In experiments on CoAl2O4 (Fd-3m), the band gap is 3.9 eV (powder, nanostructure, diffuse reflectance). We ran PBE on CoAl2O4 in Fd-3m (remark: doubtful) and found that its calculated maximum bandgap in the neighbourhood of the Fermi energy is 0.943 eV.
When N replacing S (N(S)) (site 2 of 2) in Ge₄S₂SeTe in Pm (25% N doping) is calculated with mBJ, the calculated maximum bandgap in the neighbourhood of the Fermi energy is 0.785 eV and the calculated occupied-unoccupied gap is 0.000 eV.
We ran PBEsol on kesterite-type CZTS (-0.8% biaxial strain in the (001) plane) and found that its calculated maximum bandgap in the neighbourhood of the Fermi energy is 0.208 eV and its calculated occupied-unoccupied gap is 0.170 eV.
When a neutral O vacancy (V(O)) (site 4 of 4) in HZO in P2₁/m (24-site supercell) is calculated with HSE06@PBE, the calculated maximum bandgap in the neighbourhood of the Fermi energy is 3.583 eV and the calculated occupied-unoccupied gap is 2.004 eV.